Computed values

As measured, unstrained W (β, Pm-3n) has a band gap of 0 eV (a metal, no gap).
Task: estimate the DFT (r2SCAN) result for W (Pm-3n) (-1.2% biaxial strain in the (110) plane).
Answer: calculated energy gap 0.00 eV

Q: What does DFT (r2SCAN) give for La3PdAl3Si2 (P-62m)?
A: The calculated energy gap is 0.00 eV.

Task: estimate the HISS+SOC result for TaWSi₂C₄ (P3m1).
Answer: calculated energy gap 0.00 eV

Task: estimate the hybrid DFT (HSE06) result for ordered Mg₀.₂₅Hg₀.₂₅Zn₀.₅Te (I-42m).
Answer: calculated energy gap 1.80 eV

As measured, AgGaTe2 (I-42d) has a band gap of 1.32 eV (chalcopyrite, direct).
Q: What does DD-r²SCANH give for chalcopyrite silver gallium telluride?
A: The calculated energy gap is 1.26 eV.

In the lab, NbP (I41md) shows a band gap of 0 eV (a metal, no gap).
Task: estimate the hybrid DFT (HSE06) result for NbP (Cmcm).
Answer: calculated energy gap 0.00 eV

Task: estimate the optPBE-vdW result for Cu₂Ga₂SO₃ (Cm) (constrained to the Cu₂In₂SO₃ lattice).
Answer: calculated energy gap 0.18 eV

Task: estimate the r²SCAN+SOC result for KHClI (Pm) (at p = 8 GPa).
Answer: calculated energy gap 3.66 eV

Task: estimate the mBEEF result for Ba₃OS₂ (P-3m1) (+1.6% uniaxial strain parallel to [1-100]).
Answer: calculated energy gap 2.81 eV

Q: What does hybrid DFT (HSE06) give for the La-Pt-Zn compound LaPt₄Zn (F-43m)?
A: The calculated energy gap is 0.00 eV.

Q: What does hybrid DFT (HSE06) give for CaZnC₂N₄ (R-3m) ((1,1) superlattice)?
A: The calculated energy gap is 4.13 eV.

Q: What does M06-HF give for Na₂Al₂Po₃Te (Fmm2)?
A: The calculated energy gap is 6.02 eV.